Simulation summary

Ba2ZrTiO6 (Pmm2), at 9 gigapascals
functional: PBEsol+U
calculated electronic band gap: 2.54 eV
measured: Ba2ZrTiO6 (alloy, Pm-3m) at ambient pressure: band gap = 3.3 eV (diffuse reflectance)

Pb2SnSe4 (Ama2), at the lattice parameters of Pb2SnS4
functional: PBE0@PBE
calculated electronic band gap: 2.19 eV

MgCuZn2O4 (P3m1), on the lattice of MgCdZn2O4
functional: WC
calculated electronic band gap: 0.00 eV

Al2BN3, sheet
functional: HSE06@PBE
calculated electronic band gap: 4.38 eV

2H-silicon, under biaxial strain of +1% in the (10-10) plane, other dimensions fixed
functional: PBEsol
calculated electronic band gap: 0.24 eV
measured: unstrained Si (4-layer polytype, P63/mmc): band gap = 1.2 eV (optical transmission)

ZrSSe, ultrathin sheet, +0.8% in-plane biaxial strain
functional: HSE06@PBE
calculated electronic band gap: 1.64 eV

CoNi2Cu (P-6m2)
functional: PBE
calculated electronic band gap: 0.00 eV

Bi2Sb4Te9 (P-3m1), -1.5% biaxial strain in the (0001) plane
functional: LDA
calculated electronic band gap: 0.27 eV

MgCd2Zn3O6 (Cm), at 10 gigapascals
functional: HSE06@PBE
calculated electronic band gap: 2.21 eV

GaAl2 (P-3m1), (0001)-plane biaxial strain: -2.4%
functional: LDA
calculated electronic band gap: 0.00 eV

MgCdSSe (P3m1)
functional: HSE06@PBE
calculated electronic band gap: 2.21 eV

SbAsF6 (Pm)
functional: HSE06+D3(BJ)
calculated electronic band gap: 5.99 eV

In2GaAlO6 (P-6m2)
functional: r2SCAN+D3(BJ)
calculated electronic band gap: 2.46 eV

HgCd3S4 (P3m1)
functional: PBE
calculated electronic band gap: 0.52 eV

In2GaAs2Sb (P3m1)
functional: HSE06
calculated electronic band gap: 0.00 eV

RuAsP (Pmn2_1), uniaxially strained by -2.25% along [001]
functional: r2SCAN
calculated electronic band gap: 0.48 eV
measured: unstrained RuAsP (phase not stated): band gap = 0.8 eV

BaSrHf2O6 (P4/mmm), P4/mmm order with 67% unlike pairs
functional: r2SCAN
calculated electronic band gap: 4.24 eV

cubic perovskite strontium stannate
functional: r2SCAN
calculated electronic band gap: 2.11 eV
measured: SrSnO3 (Pnma): band gap = 4.16 eV

PtGaAl (R-3m), on the lattice of AuGaAl
functional: PBEsol
calculated electronic band gap: 0.00 eV

W2Se3Te (P3m1), (0001)-plane biaxial strain: +3%
functional: LDA
calculated electronic band gap: 0.41 eV

Pb2AlNbO6 (P4/mmm), (001)-plane biaxial strain: +2%
functional: HSE06@PBE
calculated electronic band gap: 2.36 eV

Al2SeS, ultrathin sheet
functional: HSE06@PBE
calculated electronic band gap: 2.93 eV

half-Heusler MgCuBi (F-43m)
functional: PBEsol+SOC
calculated electronic band gap: 0.00 eV

NaCsGeF6 (F-43m)
functional: GW (G0W0 from PBEsol)
calculated electronic band gap: 10.34 eV

GeSiO4 (Cmmm), +2.4% strain along the [001] axis, no transverse cell relaxation
functional: PBEsol+D3(BJ)
calculated electronic band gap: 2.48 eV

H2ZnO2, ultrathin sheet, +2% in-plane biaxial strain
functional: HSE06
calculated electronic band gap: 3.96 eV

hexagonal zinc sulfide, (11-20)-plane biaxial strain: -2.4%
functional: HSE06@PBE
calculated electronic band gap: 3.31 eV
measured: unstrained ZnS (2H, P63mc): band gap = 3.91 eV (2 K, gap at Gamma)

KH2N (P4_2/ncm)
functional: HSEsol
calculated electronic band gap: 3.86 eV

WTiMo2S8 (Pmm2)
functional: optB88-vdW
calculated electronic band gap: 0.00 eV

BNbC2 (P63mc), on the lattice of BVC2
functional: PBE
calculated electronic band gap: 0.00 eV

Bi2O2S (I4/mmm), on the lattice of Bi2O2Se
functional: PBE
calculated electronic band gap: 0.65 eV

Hf2SSe3 (P3m1), (0001)-plane biaxial strain: +2%
functional: rev-vdW-DF2
calculated electronic band gap: 0.70 eV
measured: unstrained Hf2SSe3 (alloy, P-3m1): band gap = 1.35 eV (300 K, optical absorption edge)